crystal & space group & method & E_form [eV per atom] & measured \\
\hline
Li₂Cu₂MgSi₄O₁₂ & P1̄ & r2SCAN+U & -2.6 & - \\
Zn2WO4 & Imm2 & r2SCAN & -1.8 & - \\
ordered Mg₀.₅Hg₀.₅Te & I4̄2d & r2SCAN & -0.6 & - \\
sulvanite Cu₃VS₄ & - & r2SCAN & -0.7 & - \\
Hf2AlC MAX phase & P63/mmc & r2SCAN+rVV10 & -0.8 & - \\
BaC6 & P63/mmc & r2SCAN & -0.1 & - \\
Y₄AsTe₃ & Cmmm & r2SCAN & -1.6 & - \\
CdGeAsP & I212121 & HSE06 & -0.1 & - \\
anti-Th3P4-type La₄Sb₃ & - & r2SCAN+rVV10 & -1.3 & formation enthalpy -832.1 kJ/mol (300 K, direct-reaction isoperibol calorimetry) \\
InAl2N3 & Cmc21 & HSE06 & -1.0 & - \\
PbZrO₄ & I4₁/a & r2SCAN & -2.3 & - \\
Sc₃MoN₄ & P1̄ & r2SCAN & -1.8 & - \\